{"formula": "Sc3Zr7C9", "sg": "P1", "xc": "DFT (r2SCAN)", "max. atomic moment [μB]": 0.04, "magnetisation μ0M [T]": 0.04, "absolute DOS spin polarization at EF [%]": 7}
{"formula": "Ag8MnGa7O8SeS7", "sg": "P1", "xc": "DFT (r2SCAN)", "remark": "the magnetic order is undecided", "max. atomic moment [μB]": 3.35, "magnetisation μ0M [T]": 0.08, "lowest energy among non-FM spin configurations, referenced to FM [meV per magnetic atom]": 0.0}
{"formula": "Ag14RhI3F12", "sg": "C2/m", "xc": "DFT (r2SCAN)", "remark": "the magnetic order is undecided", "max. atomic moment [μB]": 1.51, "magnetisation μ0M [T]": 0.05, "lowest energy among non-FM spin configurations, referenced to FM [meV per magnetic atom]": -7}
{"formula": "magnesium cobalt oxide Mg5Co2O8", "sg": "Immm", "xc": "r2SCAN+U", "remark": "the magnetic order is undecided", "max. atomic moment [μB]": 2.61, "magnetisation μ0M [T]": 0.00, "lowest energy among non-FM spin configurations, referenced to FM [meV per magnetic atom]": -6}
{"formula": "CsGdIr4Si4", "sg": "P4/mmm", "xc": "DFT (r2SCAN)", "max. atomic moment [μB]": 7.11, "magnetisation μ0M [T]": 0.00, "absolute DOS spin polarization at EF [%]": 0.00, "lowest energy among non-FM spin configurations, referenced to FM [meV per magnetic atom]": -10}
{"formula": "nickel indium oxide NiInO3", "sg": "Pnma", "xc": "DFT (r2SCAN)", "max. atomic moment [μB]": 0.95, "magnetisation μ0M [T]": 0.23, "absolute DOS spin polarization at EF [%]": 100, "lowest energy among non-FM spin configurations, referenced to FM [meV per magnetic atom]": 35}
{"formula": "L21 Ni2MnSb", "xc": "DFT (r2SCAN)", "max. atomic moment [μB]": 3.86, "magnetisation μ0M [T]": 0.92, "absolute DOS spin polarization at EF [%]": 20, "lowest energy among non-FM spin configurations, referenced to FM [meV per magnetic atom]": 8, "expt.": "saturation moment per atom = 0.8175 μB (low-temperature magnetization)"}
{"formula": "LaZr4Ru3Sn intermetallic", "sg": "P4/nmm", "xc": "DFT (r2SCAN)", "remark": "the magnetic order is undecided", "max. atomic moment [μB]": 0.26, "magnetisation μ0M [T]": 0.00, "absolute DOS spin polarization at EF [%]": 0.00, "lowest energy among non-FM spin configurations, referenced to FM [meV per magnetic atom]": -2}
{"formula": "aluminum titanium oxide Al3TiO6", "sg": "P1", "xc": "r2SCAN+U", "max. atomic moment [μB]": 0.68, "magnetisation μ0M [T]": 0.00, "lowest energy among non-FM spin configurations, referenced to FM [meV per magnetic atom]": -1}
{"formula": "NiCu3 intermetallic", "sg": "Cmmm", "xc": "DFT (r2SCAN)", "remark": "the magnetic order is undecided", "max. atomic moment [μB]": 0.40, "magnetisation μ0M [T]": 0.09, "absolute DOS spin polarization at EF [%]": 21, "lowest energy among non-FM spin configurations, referenced to FM [meV per magnetic atom]": 0.0}
{"formula": "cobalt titanium tantalum oxide CoTi3TaO10", "sg": "P-1", "xc": "r2SCAN+U", "max. atomic moment [μB]": 2.94, "magnetisation μ0M [T]": 0.00, "lowest energy among non-FM spin configurations, referenced to FM [meV per magnetic atom]": -140.3}
{"formula": "cesium uranium oxide CsUO3", "sg": "Pm-3m", "xc": "DFT (r2SCAN)", "max. atomic moment [μB]": 0.95, "magnetisation μ0M [T]": 0.00, "lowest energy among non-FM spin configurations, referenced to FM [meV per magnetic atom]": -15}
{"formula": "Pd3Pt5Au4 intermetallic", "sg": "P4/mmm", "xc": "DFT (r2SCAN)", "remark": "the magnetic order is undecided", "max. atomic moment [μB]": 0.37, "magnetisation μ0M [T]": 0.11, "absolute DOS spin polarization at EF [%]": 20, "lowest energy among non-FM spin configurations, referenced to FM [meV per magnetic atom]": 0.0}
{"formula": "Ni2Pd intermetallic", "sg": "Fd-3m", "xc": "DFT (r2SCAN)", "max. atomic moment [μB]": 0.78, "magnetisation μ0M [T]": 0.51, "absolute DOS spin polarization at EF [%]": 81, "lowest energy among non-FM spin configurations, referenced to FM [meV per magnetic atom]": 34}
{"formula": "nickel manganese oxide NiMnO2", "sg": "R-3m", "xc": "DFT (r2SCAN)", "max. atomic moment [μB]": 4.09, "magnetisation μ0M [T]": 0.00, "lowest energy among non-FM spin configurations, referenced to FM [meV per magnetic atom]": -153}
{"formula": "calcium vanadium antimonide CaV3Sb4", "sg": "Fmmm", "xc": "DFT (r2SCAN)", "max. atomic moment [μB]": 1.75, "magnetisation μ0M [T]": 0.00, "absolute DOS spin polarization at EF [%]": 0.00}